Computed values

With r²SCAN, we obtain for Br₆GeK₂Sn (space group Pm) (remark: doubtful) a reciprocal of the direction-averaged inverse hole effective mass of 0.924 m₀. With LDA, we obtain for As₂GaIn₂N (space group Imm2) a density of states N(E) averaged over approximately EF ± 0.2 eV of 0.112 states/eV per atom. Calculations on AlGa₂N₃ (space group Cmc2₁) with GLLB-SC yield a calculated energy gap of 4.23 eV. In the lab, AlGa2N3 (alloy, P63mc) shows a band gap of 4.09 eV (film, photoluminescence peak). With r2SCAN+rVV10, we obtain for GeSiW (space group I4mm) a calculated energy gap of 0.00 eV.